DFT results

At the DFT-r2SCAN level, wurtzite AlN:O with 6.25% anion-site substitution and 2.08% of cation sites vacant for charge compensation ((0001)-oriented layer strained 0% along both in-plane axes, Al₄₇N₄₅O₃ cell) (remark: not checked against measurements) shows a lattice constant a of 3.108 Å and a lattice constant c of 4.968 Å.
At the DFT-PBEsol level, zinc-blende GaN co-doped with 4.17% Mg on the cation sublattice and 4.17% O on the anion sublattice (no applied stress, one SQS realization with cell contents Ga₄₆Mg₂N₄₆O₂) (remark: not checked against measurements) shows a lattice constant a of 4.505 Å.
At the DFT (LDA) level, B1-phase AlN with Mg occupying 8.33% and Si occupying 8.33% of cation sites (no applied stress, one SQS realization with cell contents Al₄₀Mg₄Si₄N₄₈) (remark: not checked against measurements) shows a lattice constant a of 4.017 Å.
At the DFT-r2SCAN level, ZrCoP (space group Pnma, no. 62) (lattice constants ordered as b < a < c) shows a lattice constant a of 6.317 Å, a lattice constant b of 3.685 Å and a lattice constant c of 7.107 Å.
According to DFT-PBEsol, layered hexagonal (held flat) GaN with Sc on 50% of the cation sites (clamped to the wurtzite phase's (0001) plane at +2% biaxial strain, one quasi-random Ga24Sc24N48 cell) (remark: not checked against measurements) has a lattice constant a of 3.448 Å and a lattice constant c of 4.583 Å.
According to r2SCAN+rVV10, polar orthorhombic Hf₀.₅Zr₀.₅O₂ (space group 29) with cation-site Sb at 18.8% and compensating O vacancies on 4.69% of the O sublattice (no applied stress, one SQS realization with cell contents Hf₁₃Zr₁₃Sb₆O₆₁) (remark: not checked against measurements) has a lattice constant a of 5.325 Å, a lattice constant b of 5.084 Å and a lattice constant c of 5.121 Å.
At the r2SCAN+rVV10 level, rutile TiO2 ((001) film at -1% biaxial strain, space group P42/mnm, the ideal rutile cell's axes a ≤ b) (remark: not checked against measurements) shows a lattice constant a of 4.538 Å, a lattice constant b of 4.538 Å, a lattice constant c of 2.971 Å and a volume per formula unit of 30.59 Å³.
At the DFT (LDA) level, an anatase TiO₂ supercell of 8 formula units with 1 Ti replaced by Zn and 1 O vacancy (most stable of the configurations considered, cell and ions relaxed without stress, Cm (No. 8), a ≤ b along the ideal anatase axes) (remark: not checked against measurements) shows a lattice constant a of 3.665 Å, a lattice constant b of 3.837 Å, a lattice constant c of 9.861 Å, a volume per formula unit of 34.65 Å³ and a largest deviation of a cell angle from 90° of 1.7 degrees.
At the r2SCAN+rVV10 level, ZrO₂:Ce (Pca2₁, Ce on 6.25% of cation sites) ((111) thin film under +1% biaxial strain, one quasirandom Zr₃₀Ce₂O₆₄ supercell) (remark: not checked against measurements) shows a lattice constant a of 5.310 Å, a lattice constant b of 5.111 Å and a lattice constant c of 5.129 Å.
According to DFT-PBEsol, CaPt5 (space group P6/mmm) has a lattice constant a of 5.3171 Å and a lattice constant c of 4.3698 Å. Experiment gives CaPt5 (P6/mmm) a = 5.322, c = 4.368 Å.
According to DFT (LDA), polar orthorhombic (Pca21) ZrO2 with Lu on 6.25% of the cation sites and compensating vacancies on 1.56% of the O sites ((111) film at 0% biaxial strain, one quasi-random Zr30Lu2O63 cell) (remark: not checked against measurements) has a lattice constant a of 5.211 Å, a lattice constant b of 5.025 Å and a lattice constant c of 5.061 Å.
At the r2SCAN+rVV10 level, Hf-substituted anatase TiO₂ (1 Hf on Ti sites per 8 formula units) ((001) film coherently strained by -2% in plane, P4̄, crystal frame of undistorted anatase with a ≤ b) (remark: not checked against measurements) shows a lattice constant a of 3.724 Å, a lattice constant b of 3.724 Å, a lattice constant c of 9.970 Å and a volume per formula unit of 34.56 Å³.
According to r2SCAN+rVV10, cubic zinc-blende Al₀.₇₅Sc₀.₂₅N with Ge substituted on 12.5% of the cation sites and 4.17% of the cation sites left vacant for charge compensation (no applied stress, one SQS realization with cell contents Al₂₈Sc₁₂Ge₆N₄₈) (remark: not checked against measurements) has a lattice constant a of 4.507 Å.
At the DFT (LDA) level, GaN in the flat-layer P6_3/mmc-type hexagonal structure (planarity imposed), 16.7% of cation sites occupied by B (on a wurtzite-phase (0001) template at -2% epitaxial strain, single quasirandom Ga₄₀B₈N₄₈ supercell) (remark: not checked against measurements) shows a lattice constant a of 2.988 Å and a lattice constant c of 5.663 Å.
According to DFT-PBEsol, a superlattice of alternating (110) layers of rock-salt MgO and CaO (3 and 1 cation planes in turn, stress-free, space group Pmmm, pseudocubic axes a ≤ b) (remark: not checked against measurements) has a lattice constant a of 4.356 Å, a lattice constant b of 4.356 Å, a lattice constant c of 4.418 Å, a volume per formula unit of 20.96 Å³ and a largest deviation of a cell angle from 90° of 0.5 degrees.
At the DFT-HSE06 level, wurtzite Al0.75Sc0.25N with Si on 8.33% of the cation sites and C on 8.33% of the anion sites (stress-free, one quasi-random Al32Sc12Si4C4N44 cell) (remark: not checked against measurements) shows a lattice constant a of 3.225 Å and a lattice constant c of 4.974 Å.
According to DFT-r2SCAN, Ca₂Ag₇ (space group Cmcm, no. 63) (lattice constants ordered as b < a < c) has a lattice constant a of 9.471 Å, a lattice constant b of 5.532 Å and a lattice constant c of 14.059 Å.
According to DFT (LDA), SrZrO₃ in its perovskite form ((111) film at 0% biaxial strain, space group Pnma, pseudocubic axes a ≤ b ≤ c) (remark: not checked against measurements) has a lattice constant a of 4.043 Å, a lattice constant b of 4.065 Å, a lattice constant c of 4.065 Å, a volume per formula unit of 66.82 Å³, a mean bond angle at the anions that join octahedra of 154.2 degrees and a largest deviation of a cell angle from 90° of 0.3 degrees.
According to DFT-r2SCAN, zinc-blende Al₀.₆₇Sc₀.₃₃N co-doped with 4.17% Ti on the cation sublattice and 4.17% C on the anion sublattice (no applied stress, one SQS realization with cell contents Al₃₀Sc₁₆Ti₂C₂N₄₆) (remark: not checked against measurements) has a lattice constant a of 4.555 Å.
According to DFT (LDA), Zn+Zr co-substituted AlN in the zinc blende structure (cation site fractions: Zn 16.7%, Zr 16.7%) (no applied stress, one SQS realization with cell contents Al₃₂Zn₈Zr₈N₄₈) (remark: not checked against measurements) has a lattice constant a of 4.467 Å.
According to DFT-HSE06, wz-GaN:Mg,Zr with 16.7% Mg and 16.7% Zr as percentages of all cation sites (no applied stress, one SQS realization with cell contents Ga₃₂Mg₈Zr₈N₄₈) (remark: not checked against measurements) has a lattice constant a of 3.293 Å and a lattice constant c of 5.213 Å.
At the DFT (LDA) level, anatase TiO2 with 2 Sc for Ti and 2 F for O in 8 formula units (lowest arrangement found, stress-free, space group C2/m, the ideal anatase cell's axes a ≤ b) (remark: not checked against measurements) shows a lattice constant a of 3.773 Å, a lattice constant b of 3.811 Å, a lattice constant c of 9.726 Å, a volume per formula unit of 34.96 Å³ and a largest deviation of a cell angle from 90° of 1.1 degrees.
According to r2SCAN+rVV10, NaTaO₃ in its perovskite form (space group Pnma, zero stress, pseudocubic axes with a ≤ b ≤ c) has a lattice constant a of 3.866 Å, a lattice constant b of 3.866 Å, a lattice constant c of 3.871 Å and a volume per formula unit of 57.84 Å³.
According to DFT-PBEsol, AlN in the flat-layer P6_3/mmc-type hexagonal structure (planarity imposed), 25% of cation sites occupied by Sc (on a wurtzite-phase (0001) template at +2% epitaxial strain, single quasirandom Al₃₆Sc₁₂N₄₈ supercell) (remark: not checked against measurements) has a lattice constant a of 3.291 Å and a lattice constant c of 4.363 Å.
According to DFT-PBEsol, layered hexagonal (held flat) ZnO with Mg on 50% of the cation sites (stress-free, one quasi-random Zn24Mg24O48 cell) (remark: not checked against measurements) has a lattice constant a of 3.461 Å and a lattice constant c of 4.308 Å.
According to r2SCAN+rVV10, polar orthorhombic (Pca21) Hf0.5Zr0.5O2 with Ga on 9.38% of the cation sites and V on 9.38% of the cation sites (stress-free, one quasi-random Hf13Zr13Ga3V3O64 cell) (remark: not checked against measurements) has a lattice constant a of 5.290 Å, a lattice constant b of 4.988 Å and a lattice constant c of 5.035 Å.
At the DFT-PBEsol level, wz-AlN:Li,Ta with 4.17% Li and 4.17% Ta as percentages of all cation sites (no applied stress, one SQS realization with cell contents Al₄₄Li₂Ta₂N₄₈) (remark: not checked against measurements) shows a lattice constant a of 3.138 Å and a lattice constant c of 4.982 Å.
At the DFT-HSE06 level, HfO₂:Ce (Pca2₁, Ce on 18.8% of cation sites) (no applied stress, one SQS realization with cell contents Hf₂₆Ce₆O₆₄) (remark: not checked against measurements) shows a lattice constant a of 5.301 Å, a lattice constant b of 5.116 Å and a lattice constant c of 5.141 Å.
According to DFT-PBEsol, wz-AlN:Zn,Ta with 4.17% Zn and 2.08% Ta as percentages of all cation sites (no applied stress, one SQS realization with cell contents Al₄₅Zn₂TaN₄₈) (remark: not checked against measurements) has a lattice constant a of 3.127 Å and a lattice constant c of 4.998 Å.
According to DFT-r2SCAN, CaGaGe (space group P6₃/mmc, no. 194) has a lattice constant a of 4.184 Å and a lattice constant c of 17.529 Å. Measurements on CaGaGe (P63/mmc) find a = 4.225, c = 17.315 Å (diffraction).
At the DFT-r2SCAN level, AlN in the flat-layer P6_3/mmc-type hexagonal structure (planarity imposed), 4.17% of cation sites occupied by Y (no applied stress, one SQS realization with cell contents Al₄₆Y₂N₄₈) (remark: not checked against measurements) shows a lattice constant a of 3.323 Å and a lattice constant c of 4.196 Å.
According to DFT (LDA), wz-GaN:Ca,Zr with 8.33% Ca and 8.33% Zr as percentages of all cation sites ((0001) thin film under +2% biaxial strain, one quasirandom Ga₄₀Ca₄Zr₄N₄₈ supercell) (remark: not checked against measurements) has a lattice constant a of 3.304 Å and a lattice constant c of 5.105 Å.